Q: What does PBE+D3(BJ) give for 1T'-molybdenum(IV) telluride?
A: The lattice constant a is 6.335 Å, the b-axis length is 3.470 Å, the unit cell dimension c is 13.27 Å, the density ρ is 8.018 g/cc, the nearest-neighbor distance averaged over all atoms is 2.729 Å and the angle between the a and c axes of the conventional cell is 94.01 °.
Experiment gives it a = 6.339, b = 3.466, c = 13.844 Å (1T' monoclinic, X-ray diffraction, on the paper's own axes) and a density of 7.67 g/cm³ (β, monoclinic).